Simulation summary

- Al4CO4 [Cmc21], In substituting for Al (site 2 of 3), 1 in 24: evGW0@r²SCAN calculated widest gap in the density of states around EF 5.892 eV, calculated E_LUMO − E_HOMO 5.892 eV
- InGa3P3As [Cm], Sb substituting for P (site 2 of 4), 1 in 12: DFT-LDA calculated widest gap in the density of states around EF 0.611 eV, calculated E_LUMO − E_HOMO 0.611 eV
- AuI [C2/m]: HSE06+D3(BJ) calculated widest gap in the density of states around EF 2.006 eV, calculated E_LUMO − E_HOMO 2.006 eV
- Sn3Si5 [Fmm2]: optB88-vdW calculated widest gap in the density of states around EF 0.218 eV, calculated E_LUMO − E_HOMO 0.218 eV
- ZnMoO4 [P2/c], Mn substituting for Zn, 1 in 4: GGA-PBEsol (remark: doubtful) calculated widest gap in the density of states around EF 0.756 eV [lab value: undoped ZnMoO4 (wolframite, P2/c): band gap 3.22 eV]
- alpha-triphosphorus pentanitride [#15], Sn substituting for P (site 1 of 2), substitution level 1/12: r²SCANh calculated widest gap in the density of states around EF 4.060 eV, calculated E_LUMO − E_HOMO 0.460 eV, net spin magnetisation per cell 1 Bohr magnetons, highest spin moment of any atom 0.236 Bohr magnetons [lab value: P3N5 (amorphous): optical gap 5.1 eV (film, approximate value)]
- Ga2SSe2 [Imm2], Te substituting for Se, 1 in 18: TASK calculated widest gap in the density of states around EF 2.608 eV, calculated E_LUMO − E_HOMO 2.608 eV
- wurtzite CdTe [P63mc], Mn substituting for Cd, 1 in 18: r²SCAN calculated widest gap in the density of states around EF 1.190 eV, calculated E_LUMO − E_HOMO 1.190 eV [lab value: CdTe (wurtzite, P63mc): band gap 1.53 eV (nanostructure, micro-photoluminescence)]
- KPbP [P63mc]: HSE calculated widest gap in the density of states around EF 0.883 eV, calculated E_LUMO − E_HOMO 0.883 eV
- ordered Cs0.5Li0.5I [#129], neutral I-site vacancy (6-fold site), supercell size: 64 atoms: r²SCAN calculated widest gap in the density of states around EF 2.985 eV, calculated E_LUMO − E_HOMO 0.807 eV
- HgZn2Te3 [#9], Cu substituting for Zn (site 2 of 2), substitution level 1/12: r²SCAN+SOC calculated widest gap in the density of states around EF 0.609 eV, calculated E_LUMO − E_HOMO 0.000 eV
- Mg2GeSe4 [#121]: GGA-PBEsol calculated widest gap in the density of states around EF 1.984 eV, calculated E_LUMO − E_HOMO 1.984 eV [lab value: Mg2GeSe4 (orthorhombic, Pnma): band gap 2.02 eV (single crystal)]